{"formula": "Al2O3", "sg": "#14", "expt.": "Al2O3 (R-3c): volume 8.48 Å³/atom (diffraction)", "xc": "HSE06", "atomic volume [Å³ per atom]": 9.5}
{"formula": "CoPd", "sg": "P-6m2", "case": "(11-20) surface, 6.6 Å film", "xc": "PBEsol", "density of electronic states g(E) within roughly 0.2 eV on either side of the Fermi level [states/eV per atom]": 1.168, "spin polarisation near the Fermi level [%]": -72.14, "largest single-site spin moment (m_max) [μ_B]": 2.084}
{"formula": "O8SrV3(110) slab", "sg": "#12", "case": "4.7 Å film", "xc": "PET-OMat-S (machine-learned potential)", "surface energy σ [J/m^2]": 0.36}
{"formula": "BaO6SrZr2", "sg": "#44", "xc": "PBEsol", "relative permittivity εr (electronic contribution, averaged over directions)": 4.812, "polarization-averaged long-wavelength refractive index": 2.194}
{"formula": "Zr2VMo2Ir", "sg": "Cmcm", "xc": "r²SCAN", "mean interatomic distance between molybdenum and its 6 nearest neighbouring atoms [Å]": 2.638}
{"formula": "CaGa2Ni2", "sg": "#139", "xc": "MACE-MPA-0 (machine-learned potential)", "atomic volume [Å³ per atom]": 17.1}
{"formula": "CsCl-type AlFe", "case": "Hg_Al, 6.25% Hg", "xc": "PBEsol+DMFT", "largest persistent d-electron local moment in the paramagnet [μ_B]": 0.935, "max. instantaneous d moment [μ_B]": 1.893}
{"formula": "ikunolite (Bi4S3)", "case": "Te_S (6-fold site), 1 in 12", "xc": "SevenNet-0 (machine-learned potential)", "remark": "doubtful: it includes the strain energy of another functional's geometry", "ΔE_sub [eV]": 0.57}